Simulation summary

Crystal, Symmetry, observed, Method, Average volume per atom [Å³/atom]
W3SiC4, P-43m, -, DFT-PBEsol, 12.1
NiAgCu2, I-4m2, -, DFT-PBEsol, 12.4
tetragonal strontium zirconate, I4/mcm, SrZrO3 (Pnma): volume = 13.79 Å³/atom (diffraction), DFT-PBE, 14.2
alpha-titanium, -, volume = 17.64 Å³/atom (diffraction), PET-OMat-S (machine-learned potential), 17.3
MoTa3O8, Cm, -, DFT (r2SCAN), 13.2
CsCl-type thallium iodide, Pm-3m, volume = 36.99 Å³/atom (diffraction), PET-MAD-S 1.6 (machine-learned potential), 38.6
MgZnO2, Pmc2_1, -, PET-OMat-S+D3(BJ) (machine-learned potential), 12.0
HfZrN2, C2/m, -, DFT-PBE, 12.0
tetragonal barium titanate, P4mm, volume = 12.86 Å³/atom (diffraction), MACE-MPA-0 (machine-learned potential), 13.4
Mg4SnSiO8, F-43m, -, DFT (r2SCAN), 10.3
Al2PSb, Cm, -, MACE-MPA-0 (machine-learned potential), 24.7
Pb4Te3Se, Pm-3m, -, PET-OMat-S (machine-learned potential), 34.2
In3Al3P2Sb4, Cm, -, PET-OMat-S (machine-learned potential), 29.7
wurtzite zinc sulfide, P6_3mc, volume = 19.81 Å³/atom (diffraction), Stillinger-Weber (force field), 19.7
BiPTa2O4Se4, Cm, -, DFT-PBEsol, 20.4
InGaTe2, P6_3mc, -, r²SCAN+D3(BJ)-ATM, 33.4
Cd2SiGeO6, R-3, -, MACE-MPA-0 (machine-learned potential), 10.1
Ge2SSe, Pm, -, rev-vdW-DF2, 22.3
zirconium titanate, P2_1, -, MACE-MPA-0 (machine-learned potential), 11.1
GaAl5As6, C2/m, -, DFT-PBE, 18.8
rutile vanadium dioxide, P4_2/mnm, volume = 9.77 Å³/atom (diffraction), DFT (LDA), 9.3
Sn3Si5, Amm2, -, DFT (r2SCAN), 25.1
AlAg, R-3m, -, SevenNet-0 (machine-learned potential), 17.0
Cd6Mg5HgS6Te6, P31m, -, PET-OMat-S+D3(BJ) (machine-learned potential), 28.8